Computed values

We ran DFT-HSE06 on CuAg8Sb3 (P3m1, trigonal) and found that its V/N is 20.0 A^3/atom. When WNb11 (Immm, orthorhombic) (uniaxial [010] strain of +0.75%) is calculated with DFT-r2SCAN, the V/N is 17.8 A^3/atom. We ran MACE-MPA-0 (machine-learned potential) on Sc4NiPt2Pd (R-3m) and found that its V/N is 17.5 A^3/atom. When C4Cl3CoO4Si (R3, rhombohedral) is calculated with r2SCAN+D3(BJ), the V/N is 18.8 A^3/atom. We ran PET-OMat-S+D3(BJ) (machine-learned potential) on C56H62Si2 (P-1, triclinic) (remark: doubtful: the cell isn't fully relaxed) and found that its V/N is 8.9 A^3/atom. Measurements on it find a volume of 9.25 Å³/atom (100 K, diffraction). We ran DFT-r2SCAN on Sn4Co2Pd (C2/m, monoclinic) and found that its V/N is 18.5 A^3/atom. We ran SevenNet-0 (machine-learned potential) on NiCoVSi3 (R3m, rhombohedral) (uniaxial [1-100] strain of +2.25%) and found that its V/N is 13.4 A^3/atom. When InY4Te2S (I4/mmm, tetragonal) is calculated with DFT-PBEsol, the V/N is 26.4 A^3/atom. We ran rev-vdW-DF2 on ordered Ac2Si0.5Ge0.5I2 (P2/m, monoclinic) (+1.2% isotropic strain within the (001) plane) and found that its V/N is 41.2 A^3/atom. We ran MACE-MPA-0 (machine-learned potential) on Sn2ZrO6 (P-31m, trigonal) and found that its V/N is 12.7 A^3/atom. When HfZnO3 (R-3, rhombohedral) (pressurized to 6 GPa) is calculated with DFT-PBEsol, the V/N is 11.0 A^3/atom. When ordered CsMg0.5Cd0.5Sb0.75As0.25 (Fmm2, orthorhombic) (pressurized to 1 GPa) is calculated with PET-OMat-S (machine-learned potential), the V/N is 34.7 A^3/atom. We ran PET-MAD-S 1.6 (machine-learned potential) on SnGe2SeTe2 (P-3m1, trigonal) (+2% isotropic strain within the (11-20) plane) and found that its V/N is 27.7 A^3/atom. When Al3Cu3Ag (I4mm, tetragonal) is calculated with DFT-PBEsol, the V/N is 13.6 A^3/atom. When C22H8NiO6S12 (P21/c, monoclinic) is calculated with MACE-MPA-0+D3(BJ) (machine-learned potential), the V/N is 14.9 A^3/atom. Measurements on C22H8NiO6S12 (P21/c) find a volume of 14.38 Å³/atom (290 K, diffraction). When In2Ga3P4As (Cm) is calculated with GFN1-xTB (tight binding), the V/N is 23.8 A^3/atom. When W5Te8 (C2/m, monoclinic) (uniaxial [001] strain of +0.75%) is calculated with DFT-PBEsol, the V/N is 23.3 A^3/atom. We ran DFT-PBEsol on BAl3N2As2 (Cmm2, orthorhombic) and found that its V/N is 13.7 A^3/atom. We ran SevenNet-l3i5 (machine-learned potential) on CoFeBaP2 (I-4m2, tetragonal) and found that its V/N is 18.0 A^3/atom. We ran MACE-MPA-0 (machine-learned potential) on fluorite-type NpH2 (remark: not the ground state) and found that its V/N is 12.1 A^3/atom. When GaRu (Immm, orthorhombic) is calculated with DFT-PBEsol, the V/N is 14.0 A^3/atom. As measured, GaRu (Pm-3m) has a volume of 13.64 Å³/atom (diffraction). When Pt3V2 (Immm, orthorhombic) (pressurized to 3 GPa) is calculated with BEEF-vdW, the V/N is 14.5 A^3/atom. When Cd3HgSeS3 (P1) is calculated with DFT-PBEsol, the V/N is 25.8 A^3/atom. We ran TM on Ag5ZrMg4 (P4/mmm, tetragonal) and found that its V/N is 18.0 A^3/atom.